Computed values

HSE06@PBE predicts that CaPbHf₂O₆ in #123 has a calculated minimum direct band gap of 4.456 eV.
r²SCAN+D4 gives wurtzite InN in P63mc (remark: doubtful: the gap is so narrow that the bands may be crossed or inverted) a calculated minimum direct band gap of 0.099 eV. As measured, it has a band gap of 0.7 eV (photoluminescence).
HSE06@PBE predicts that a sheet of Hf3S4Se2 (+0.75% biaxial strain in its plane) has a calculated minimum direct band gap of 2.122 eV.
PBEsol gives 3R-CuRhO₂ a calculated minimum direct band gap of 0.936 eV.
HSE06@PBE gives Zn₂GeSe₃ in #156 a calculated minimum direct band gap of 1.949 eV.
HSE06@PBE gives HgAsNI₂ in #38 (external pressure of 3 GPa) a calculated minimum direct band gap of 1.896 eV.
PBE0 predicts that ordered GaP₀.₇₅Sb₀.₂₅ in #38 has a calculated minimum direct band gap of 1.592 eV.
PBEsol gives AlInN2 in R3m (-1% biaxial strain in the (0001) plane) a calculated minimum direct band gap of 0.782 eV. Experimentally, Al0.5In0.5N (alloy, wurtzite, P63mc) has an optical gap of 2.56 eV (film, sputtered on sapphire, degenerate n-type 10^20-10^21 cm-3, Burstein-Moss shifted).